Simulation summary

CdIn₂SiO₆ (space group P6̄m2, hexagonal) | MACE-MPA-0 (machine-learned potential) | average volume per atom 13.4 Å^3/atom
CuNiSe₂ (space group P3m1, trigonal), under biaxial strain of +2% in the (0001) plane | DFT-PBEsol | D(E) averaged from about 0.4 eV below to about 0.4 eV above E_F 0.569 states/eV per atom | strain-induced change in total energy 7.063 meV/atom | mean biaxial stress (tension positive) 3.275 GPa
carborundum (SiC) (space group P6₃/mmc, hexagonal), at p = 10 GPa | WC | average volume per atom 8.2 Å^3/atom; vs measured: SiC (R3m) at ambient pressure: volume = 10.33 Å³/atom (diffraction)
MoP (space group I41md) | PET-OMat-S (machine-learned potential) | average volume per atom 14.5 Å^3/atom; vs measured: MoP (P-6m2): volume = 14.35 Å³/atom (diffraction)
Sn₂CGe (space group P4̄m2, tetragonal) | rev-vdW-DF2 (remark: doubtful) | average volume per atom 22.4 Å^3/atom
wurtzite magnesium telluride, under biaxial strain of -2.4% in the (0001) plane | PET-MAD-S 1.6 (machine-learned potential) | average volume per atom 32.8 Å^3/atom; vs measured: unstrained MgTe (P63mc): volume = 33.00 Å³/atom (diffraction)
HfTi₂NiSi₄ (space group Pm, monoclinic), under biaxial strain of -1% in the (010) plane | DFT-PBEsol | average volume per atom 14.2 Å^3/atom
CsICl2 (space group R-3m), +3% shear strain between [0001] and [1-100] | GW (G0W0 from PBE) | calculated smallest direct gap 4.745 eV
Mo₂CSi (space group R3̄m, rhombohedral) | PET-OMat-S (machine-learned potential) | ΔE_f -0.11 eV/atom
cubic triiron tetraoxide | DFT-PBE (remark: not the ground state) | ΔE_f -1.08 eV/atom; vs measured: formation enthalpy = -1120.9 kJ/mol (magnetite, 298.15 K)
CsAlSiO₄ (space group P6₃, hexagonal) | SevenNet-l3i5 (machine-learned potential) (remark: without LO-TO splitting) | top zone-centre optical mode 1050 cm^-1
hexagonal lanthanum sesquioxide | DFT-PBEsol | average volume per atom 16.1 Å^3/atom; vs measured: La2O3 (Ia-3): volume = 18.62 Å³/atom (diffraction)
GaPbTe (space group R3̄m, rhombohedral) | DFT (LDA) | ΔE_f 0.01 eV/atom
SrZn2N2 (space group P2/m), -1.6% uniaxial strain along [100] | rev-vdW-DF2 | average volume per atom 14.9 Å^3/atom
VNbS₄, sheet, +1% uniaxial strain along the shortest lattice vector | DFT (LDA) (remark: doubtful) | work function φ 6.15 eV
TaWS₄, sheet, strained +3.6% along both in-plane axes | optB88-vdW | D(E) averaged from about 0.2 eV below to about 0.2 eV above E_F 0.360 states/eV per atom | strain-induced change in total energy 40.38 meV/atom | mean in-plane stress (σ_xx + σ_yy)/2 (negative in compression) 5.434 N/m
B2 PdAl (space group Pm-3m) | DFT-r2SCAN | bulk modulus K 172 GPa
CoVN2 (space group R-3m) | MACE-MPA-0 (machine-learned potential) | VRH shear modulus G 39.95 GPa | Young's modulus (Voigt–Reuss–Hill average) 112.2 GPa | elastic modulus C11 243.9 GPa | elastic modulus C12 203.6 GPa | elastic modulus C13 144.3 GPa | elastic modulus C33 286.4 GPa
CuH₄BiO₄ (space group P2/m, monoclinic) | PBE+D3(BJ) | ΔE_f -0.83 eV/atom
VWSe4, sheet | DFT-PBEsol | magnetic moment 0.11 μB/atom
LaFeIn₂ (space group Cmmm, orthorhombic) | MACE-MPA-0 (machine-learned potential) | VRH shear modulus G 27.72 GPa | Young's modulus (Voigt–Reuss–Hill average) 72.35 GPa | ν_H 0.305 | polycrystalline longitudinal elastic wave velocity v_l 3.773 km/s | speed of sound (shear waves, polycrystal) 1.998 km/s | Debye temperature from elastic constants 226.2 K
YGaN2 (space group P4/mmm) | PET-MAD-S 1.6 (machine-learned potential) | bulk modulus K 179 GPa
tungsten mononitride (WN) (space group P6₃/mmc, hexagonal) | DFT-r2SCAN | D(E) averaged from about 0.2 eV below to about 0.2 eV above E_F 0.373 states/eV per atom | Fermi-surface average of v_F 8.529 10⁵ m/s
HfTaN2 (space group P-6m2), +0.5% uniaxial strain along [0001] | PET-OMAD-S (machine-learned potential) | lowest ω_opt(Γ) (< 0 if imaginary) 111.4 cm^-1
Co4GeSi3 (space group R3), -1% uniaxial strain along [11-20] | DFT-PBE | c 7.840 Å | crystal density 7.228 g/cc | avg. NN distance r_NN 2.332 Å | shortest Co–neighbor distance in the first coordination shell 2.316 Å | maximum first-shell bond length around cobalt 2.807 Å | mean strain normal to the load axis 0.286 %
PdCo₄ (space group I4/mmm, tetragonal) | MACE-MPA-0 (machine-learned potential) | bulk modulus K 192 GPa
Fe4CoPdNi2 (space group Amm2), +1.5% biaxial strain in the (001) plane | DFT-PBEsol | maximum first-shell bond length around iron 2.660 Å | lattice strain perpendicular to the (001) planes -1.233 %
Pd3Cu (space group Cmmm), +1.6% biaxial strain in the (001) plane | MEAM (force field) | strain-induced change in total energy 5.051 meV/atom | mean biaxial stress (tension positive) 3.650 GPa
NbW (space group Cmmm, orthorhombic), under uniaxial strain of +0.75% in the [010] direction | optB88-vdW | lowest ω_opt(Γ) (< 0 if imaginary) 164.3 cm^-1
Na2H6SnSe6, sheet | PBE+D3(BJ) | E_vac − E_VBM 5.30 eV
CuRuRhNiAl₄ (space group Pmm2, orthorhombic), under +2.25% shear between [100] and [010] | DFT (LDA) | calculated energy gap 0.00 eV
Ba₂HgB₂O₆ (space group R3̄m, rhombohedral) | mBJ | m_e* 0.52 m0